- Ti₃Fe₃CN₅ [P3m1]: DFT-r2SCAN (remark: doubtful: the run may have ended in a false, metastable or unconverged electronic or spin state) average volume per atom 9 Å^3/atom
- ordered Ge₀.₄Si₀.₆ [Imma]: DFT-PBEsol average volume per atom 21 Å^3/atom
- LiCa₅Zn₅Sn [Imm2]: DFT-r2SCAN average volume per atom 23 Å^3/atom
- MnAs₂O₆ [P3̄1m], parallel magnetic moments: AM05+U average volume per atom 11 Å^3/atom
- Ta₂TiGe [Cmcm]: DFT-HSE06 average volume per atom 17 Å^3/atom
- BaAgPO₄ [I4̄]: DFT-HSE06 average volume per atom 19 Å^3/atom
- InGa₇Te₃Se₅ [P3m1], biaxial ε_∥ = -3%, (0001) plane: rev-vdW-DF2 average volume per atom 27 Å^3/atom
- RhBi₂ [C2/m]: DFT-HSE06 average volume per atom 25 Å^3/atom [measured: RhBi2 (P21/c): volume 24.14 Å³/atom (diffraction)]
- GeO₂ [I4₁/amd]: PET-OMAD-S+D3(BJ) (machine-learned potential) average volume per atom 10 Å^3/atom [measured: GeO2 (P42/mnm): volume 9.20 Å³/atom (diffraction)]
- β-InSe: r²SCAN+D3(BJ) average volume per atom 30 Å^3/atom
- Au₂Sb₃ [P6₃/mmc]: DFT-PBEsol average volume per atom 25 Å^3/atom
- Ti₃Mo₂Cu [P4/mmm]: HISS average volume per atom 15 Å^3/atom
- Sc₄GeTe₃ [Pm3̄m], biaxial ε_∥ = +2%, (001) plane: LAK average volume per atom 26 Å^3/atom
- Zr₃NiGe₂Si₂ [Pmm2], at 20 gigapascals: PET-OMat-S (machine-learned potential) average volume per atom 15 Å^3/atom
- ScSiO [R3̄m]: MS1 average volume per atom 15 Å^3/atom
- double perovskite Ca₂CoWO₆, ferromagnetic order: DFT-r2SCAN average volume per atom 12 Å^3/atom [measured: Ca2CoWO6 (P21/c): volume 11.67 Å³/atom (diffraction)]
- HfSiO₄ [Cmmm]: DFT-HSE06 average volume per atom 10 Å^3/atom [measured: HfSiO4 (I41/amd): volume 10.73 Å³/atom (diffraction)]
- RbPaF₆ [Cmme], at 7.5 gigapascals: PET-MAD-S 1.6+D3(BJ) (machine-learned potential) average volume per atom 15 Å^3/atom [measured: RbPaF6 (Cmme) at ambient pressure: volume 17.73 Å³/atom (diffraction)]
- Hf₂FeIn [P4/mmm]: OFR2 average volume per atom 18 Å^3/atom
- KMg₄PAs₂ [P4/mmm]: DFT-r2SCAN average volume per atom 25 Å^3/atom
- NbSi₆C₃Ge₄ [R3m]: DFT-PBEsol average volume per atom 16 Å^3/atom
- Mn₅FeCo₆ [Cmmm]: MACE-MPA-0 (machine-learned potential) average volume per atom 12 Å^3/atom
- CaMoF₆ [Fm3̄m]: DFT-r2SCAN average volume per atom 19 Å^3/atom
- Sn3Te [P4/mmm]: PET-MAD-S 1.6 (machine-learned potential) average volume per atom 30 Å^3/atom
- Ti₄Mo₃ [C2/m]: EAM (force field) average volume per atom 17 Å^3/atom
- CuAu-I-type PtMn, +1.5% axial strain in the [100] direction: SevenNet-l3i5 (machine-learned potential) average volume per atom 15 Å^3/atom [measured: unstrained PtMn (P4/mmm): volume 14.66 Å³/atom (diffraction)]
- C₂H₆Mg [P2₁/c]: r²SCAN+D3(BJ) average volume per atom 8 Å^3/atom
- Ba₂SrScO₆ [Fm3̄m]: DFT-r2SCAN average volume per atom 17 Å^3/atom
- Zr₃W₂ [I4/mmm], +0.8% axial strain in the [001] direction: MACE-MPA-0 (machine-learned potential) average volume per atom 20 Å^3/atom
- calcite-type InBO₃: DFT (LDA) average volume per atom 10 Å^3/atom [measured: volume 10.36 Å³/atom (296 K, diffraction)]
- W₂MoSe₃STe₂ [P1], Cm-type order, 17% pairs of dissimilar atoms: r²SCAN+D3(BJ) average volume per atom 22 Å^3/atom
- SiHBr₃ [P6₃], at 8 gigapascals: rVV10 average volume per atom 21 Å^3/atom